First-principles data

| Formula | Symmetry | System | experiment | Theory | Remark | Result |
|---|---|---|---|---|---|---|
| bcc elemental iron | - | - | a = 2.866 Å (bcc, ferrite phase in carbon steel) | rVV10 | - | lattice constant a 2.840 Å |
| Heusler Co₂GaTi | - | - | net moment = 0.188 μB/atom | HSEsol | in its own antiferromagnetic order | magnetic moment per atom 0.0 μ_B/atom |
| orthorhombic perovskite lanthanum gallium oxide | - | - | band gap = 4.4 eV | B3LYP | - | calculated E_g (direct) 5.41 eV |
| Th3P4-type La₃S₄ | - | - | a = 8.748 Å (Th3P4 type) | DFT (PBEsol) | - | lattice constant a 8.610 Å |
| orthorhombic iron disilicide | - | - | - | HSEsol | - | magnetic moment per atom 0.0 μ_B/atom |
| tetragonal Br₅CsPb₂ | - | on the r2SCAN+rVV10 structure | optical gap = 3.4 eV (tetragonal layered, single crystal, UV-vis absorption) | G0W0 from r2SCAN | - | calculated energy band gap 4.8 eV |
| Bi₂CdS₄ | C2/m | - | - | RPBE | - | formation energy from the elements -0.4 eV per atom |
| phenakite-type dilithium tetrafluoroberyllate | - | - | formation enthalpy = -543.4 kcal/mol, or -3.366 eV/atom (298 K) | PET-OMat (a learned potential that was trained on PBE), at its own relaxed structure and not DFT's | - | formation energy from the elements -3.1 eV per atom |
| chalcopyrite zinc tin diarsenide | - | - | - | r2SCAN+rVV10 | - | elastic modulus C33 97.6 GPa; elastic modulus C44 47.1 GPa; elastic modulus C66 47.2 GPa |
| beryllonite (sodium beryllium phosphate) | P2₁/c | - | volume = 10.74 Å³/atom (diffraction) | r2SCAN+D3 | - | atomic volume 10 Å³ per atom |
| Ni2TiAl | Fm-3m | - | a = 5.85 Å (L2_1 (Heusler)) | revTPSS | - | lattice constant a 5.831 Å |
| L12 LuPt3 | Pm-3m | - | - | HSE06 hybrid DFT | - | magnetic moment per atom 0.1 μ_B/atom |
| FeSi-type chromium monosilicide | - | - | - | r2SCAN meta-GGA | - | cohesive energy (E_c) 4.24 eV per atom |
| rhombohedral chromic bromide | - | - | - | r2SCAN meta-GGA | the highest polar mode's | TO(Γ) frequency 302 cm⁻¹ |
| Ba5Nb4O15 | P-3m1 | - | a = 5.79, c = 11.75 Å (Ba5Ta4O15 type) | r2SCAN+D4 | - | lattice constant a 5.799 Å; lattice parameter c 11.787 Å |
| beta-Ga2O3 | C2/m | - | - | BLYP | - | elastic modulus C33 300 GPa; elastic modulus C44 32.8 GPa; elastic modulus C66 88.6 GPa |